DFT results

HSE06@PBE gives a two-dimensional (2D) nanosheet of indium(II) selenide (No. 160) (number of layers: 2) an electron affinity of 4.32 eV. When InSe (layered, R3m) is measured, the electron affinity is 4.45 eV (few layers).
rSCAN predicts that 4H-Cu (P63/mmc) has an electronic DOS in a window of about ±0.2 eV centered on the Fermi energy of 0.297 states/eV per atom and a Fermi-surface average of vF of 10.30 10⁵ m/s.
WC predicts that Al_{Ga} in D019 Ti3Ga (No. 194) (1-in-6 replacement) has a theoretical HOMO-LUMO gap of 0.000 eV.
DFT (LDA) gives a sheet of HfZrSeS5 (Pm) (2 layers) an E_vac − E_VBM of 5.81 eV.
r2SCAN+rVV10 gives Hf_{Ti} in ZrTiTe4 (No. 10) (1-in-4 replacement) an electronic DOS in a window of about ±0.4 eV centered on the Fermi energy of 0.339 states/eV per atom.
DFT (LDA) predicts that the (110) surface of MnFe2Si (Fm-3m) (7.7 Å film) has an electronic DOS in a window of about ±0.2 eV centered on the Fermi energy of 0.971 states/eV per atom, a degree of spin polarisation around EF of 38.98 % and a largest single-site spin moment (m_max) of 2.215 μ_B.
MACE-MPA-0 (machine-learned potential) gives Ti2GeO6 (No. 5) an average volume per atom of 18.2 A^3/atom.
DFT (LDA) predicts that a two-dimensional (2D) nanosheet of carbon has a theoretical VBM–CBM gap of 0.00 eV.
r2SCAN+D3(BJ) gives V_{Se}^{0} (site 1 of 3) in arsenic(III) selenide (No. 12) (arsenic-rich, 30 atoms/cell) a formation enthalpy of 1.19 eV.
DFT-PBEsol predicts that In_{Ga} (site 1 of 2) in GaAlN2 (No. 156) (1-in-8 replacement) has a unit-cell parameter a of 3.169 Å, a lattice parameter c of 10.26 Å, a ⟨d⟩ from the doped site to its 4 NNs of 2.087 Å and a change in average atomic volume of 2.149 %.
DFT-PBEsol predicts that A15 Zr3Sn has an electronic DOS in a window of about ±0.4 eV centered on the Fermi energy of 1.281 states/eV per atom.
rigid-ion Morse (force field) gives SnGeO4 (I-4m2) an average volume per atom of 11.7 A^3/atom.
MACE-MPA-0 (machine-learned potential) predicts that HfTiC2 (No. 123) has a formation energy from the elements of -0.89 eV atom⁻¹.
LAK predicts that zinc blende aluminium antimonide (remark: doubtful: it includes the strain energy of another functional's geometry) has a formation energy from the elements of -0.23 eV atom⁻¹. As measured, it has a formation enthalpy of -12.034 kcal/mol (298 K).
PBEsol+D3 predicts that a two-dimensional (2D) nanosheet of Cd2I3Cl (No. 166) (number of layers: 3) has a theoretical VBM–CBM gap of 2.19 eV.
DFT-PBEsol predicts that Si_{Al} (6-fold site) in Co2GaAl2 (No. 156) (1-in-12 replacement) has a substitution energy E_sub of -0.61 eV.
SCAN gives Y_{Al}^{0} (14-fold site) in YCu4Al8 (No. 71) (supercell of 26 atoms) an electronic DOS in a window of about ±0.4 eV centered on the Fermi energy of 0.304 states/eV per atom.
DFT (LDA) gives a two-dimensional (2D) nanosheet of alpha-plumbous oxide (No. 129) (number of layers: 3) an E_vac − E_VBM of 4.54 eV.
PBE+D3(BJ) predicts that ScSb3Te6 (Cm) has a unit-cell parameter a of 7.298 Å, a b-axis length of 4.214 Å and a lattice parameter c of 20.19 Å.
DFT-r2SCAN predicts that a (110) slab of H4NBr (No. 215) (8.4 Å thick film) has a film thickness measured between the outermost atomic centers of 7.151 Å and a minimum nearest-neighbour distance of 1.018 Å.
SevenNet-l3i5 (machine-learned potential) gives Mo_{Nb} in TiNbB2 (No. 38) (1-in-7 replacement) a substitution energy E_sub of 0.09 eV.
HSE06@PBE predicts that a (11-20) slab of Zn2SeTe (No. 156) (6.3 Å thick film) has an electron affinity of 3.24 eV.
HSE06@PBE predicts that C_{N} (site 4 of 8) in SiGe5N8 (No. 6) (1-in-16 replacement) has a theoretical HOMO-LUMO gap of 1.984 eV, a total spin moment per cell of 1 μ_B and a largest single-site spin moment (m_max) of 0.247 μ_B.
DFT-PBE gives Hf substituting for Zr in ZrMoS3Te (P3m1) (1 in 4) (remark: doubtful: it includes the strain energy of another functional's geometry) a substitution energy E_sub of 0.12 eV.